DFT results

| Compound | Symmetry | System | Functional | Remark | Result | experiment |
|---|---|---|---|---|---|---|
| tetragonal BaTiO3 | P4mm | -0.5% uniaxial strain along [100] | DFT-HSE06 | - | calculated direct gap Eg,dir 3.682 eV | unstrained BaTiO3 (P4mm): smallest direct gap = 3.05 eV (298 K, optical absorption) |
| YSc₂InN₄ | P2/m, monoclinic | under +3% shear between [100] and [010] | DFT-HSE06 | - | calculated direct gap Eg,dir 1.823 eV | - |
| FeCoNi2 | Cm | +1% biaxial strain in the (001) plane | MACE-MPA-0 (machine-learned potential) | - | strain energy Es 2.007 meV per atom; average of the two in-plane principal stresses (tension taken as positive) 2.811 GPa | - |
| AuBNBr | P3m1, trigonal | in the unit cell of AuBNCl | rev-vdW-DF2 | - | mean NN distance 1.779 Å; mean Br-site bond distance (CN = 3) 2.256 Å | - |
| T′-La2CuO4 | I4/mmm | +2.25% shear strain between [100] and [001] | DFT-PBEsol | - | mean NN distance 2.190 Å; smallest first-neighbour distance of copper 1.981 Å; longest Cu–X distance (X = first-shell neighbor) 1.981 Å | - |
| WSe2 | - | sheet | DFT-HSE06 | doubtful: the run may have ended in a false, metastable or unconverged electronic or spin state | calculated bandgap energy 0.00 eV | - |
| Li₂TaOsO₆ | R3, rhombohedral | (0001) biaxial strain, ε = +2.4% | PET-OMat-S (machine-learned potential) | - | volume per atom 10.9 Å³ per atom | - |
| TaPtS4 | - | sheet, +4.5% biaxial strain in its plane | DFT-PBE | - | mean NN distance 2.460 Å; thickness between the outermost atoms 2.648 Å; smallest first-neighbour distance of sulfur 2.453 Å; longest S–X distance (X = first-shell neighbor) 2.523 Å | - |
| orthorhombic CsPbBr3 | Pnma | +1.2% biaxial strain in the (001) plane | PET-OMAD-S (machine-learned potential) | - | strain energy Es 0.819 meV per atom; average of the two in-plane principal stresses (tension taken as positive) 0.279 GPa | - |
| vacancy-ordered double perovskite Rb₂SnBr₆ | Fm3̄m, cubic | (110) biaxial strain, ε = +3% | WC | - | calculated bandgap energy 1.13 eV | - |
| ZrMoS₅ | Pm, monoclinic | - | DFT-PBEsol | - | electronic density of states near the Fermi level (within about 0.2 eV) 0.383 states/eV per atom | - |
| Sc₃C₂Br | P3̄m1, trigonal | - | SevenNet-0 (machine-learned potential) | - | lowest q = 0 optical phonon frequency ν_opt (minus sign if imaginary) 62.94 cm-1 | - |
| WVS₄ | Cmmm, orthorhombic | - | DFT-PBE | - | density of states at the Fermi level 0.834 states/eV per atom; degree of spin polarisation around EF 13.72 % | - |
| Ba₂VNbO₆ | P4/mmm, tetragonal | uniaxial strain ∥ [001]: +1.5% | DFT-PBEsol | - | net magnetic moment μ 0.16 Bohr magnetons per atom | - |
| Pt₃SeS₅ | P3m1, trigonal | (0001) biaxial strain, ε = +1.5% | DFT-PBE | doubtful | electronic density of states near the Fermi level (within about 0.2 eV) 0.070 states/eV per atom | - |
| InPN₂ | P3m1, trigonal | - | PET-OMAD-S (machine-learned potential) | - | E_f 0.21 eV atom⁻¹ | - |
| TiPtSe4 | P2/m | - | LAK | doubtful: it includes the strain energy of another functional's geometry | E_f -0.69 eV atom⁻¹ | - |
| InGaAlP₃ | P3m1, trigonal | uniaxial strain ∥ [11̄00]: -0.75% | DFT-PBE | - | unit-cell parameter a 3.978 Å; unit cell dimension c 9.822 Å; calculated density 3.737 g cm⁻³; mean NN distance 2.405 Å; smallest first-neighbour distance of phosphorus 2.373 Å; longest P–X distance (X = first-shell neighbor) 2.576 Å | - |
| Hf2TiO6 | P-3m1 | - | DFT-PBEsol | - | conduction-band effective mass 1.81 m_0 | - |
| Ba₂TiSnO₆ | P4/mmm, tetragonal | uniaxial strain ∥ [001]: +1.2% | LDA+U | - | volume per atom 13.0 Å³ per atom | - |
| CrTiCN | Cm, monoclinic | - | revTPSS | - | electronic density of states near the Fermi level (within about 0.4 eV) 0.281 states/eV per atom; maximum local spin moment 1.940 Bohr magnetons | - |
| Ni4TiGeO8 | F-43m | - | RPBE | not the ground state; doubtful: it includes the strain energy of another functional's geometry | E_f -1.28 eV atom⁻¹ | - |
| BaLaCoO₄ | Aea2, orthorhombic | - | PBE+U | - | net magnetic moment μ 0.00 Bohr magnetons per atom | - |
| Pd2Ge | P63/mmc | - | DFT (LDA) | doubtful: it includes the strain energy of another functional's geometry | E_f -0.39 eV atom⁻¹ | - |
| MgZn₇O₈ | P3m1, trigonal | - | DFT-HSE06 | - | calculated direct gap Eg,dir 2.545 eV | - |
| Ni₂Ag₃Cu₂Ga | Pmmm, orthorhombic | at a pressure of 3 GPa | PET-MAD-S 1.6 (machine-learned potential) | - | volume per atom 13.4 Å³ per atom | - |
| Ge₆SSe₃Te₂ | Pm, monoclinic | - | PET-OMAD-S (machine-learned potential) | - | shear modulus (VRH average) 24.15 GPa; Young's modulus (Voigt–Reuss–Hill average) 60.88 GPa; νH 0.261; longitudinal sound speed in the polycrystalline material 3.590 km/s; polycrystalline shear wave velocity 2.042 km/s; elastic-constant Debye temperature TD 237.8 K | - |
| Ga₆N₃AsP₂ | P31m, trigonal | - | PET-OMat-S (machine-learned potential) | - | volume per atom 16.5 Å³ per atom | - |
| GaAl4BN6 | Cm | at 6 GPa | PBE+D3 | - | directionally averaged hole effective mass (harmonic mean) 0.821 m_0 | - |
| simple cubic Bi | Pm-3m | - | RPBE | - | electronic density of states near the Fermi level (within about 0.2 eV) 0.606 states/eV per atom | - |
| ZnSnO3 | Pnma | - | B3LYP | - | calculated bandgap energy 3.34 eV | ZnSnO3 (phase not stated): band gap = 3.5 eV (1e+20 carriers per cm³) |
| 1T-SnSe2 | P-3m1 | +3% biaxial strain in the (0001) plane, other dimensions held | PBE+D3(BJ) | - | calculated bandgap energy 0.25 eV | unstrained SnSe2 (1T layered hexagonal (trigonal), P-3m1): band gap = 1.0 eV (optical absorption) |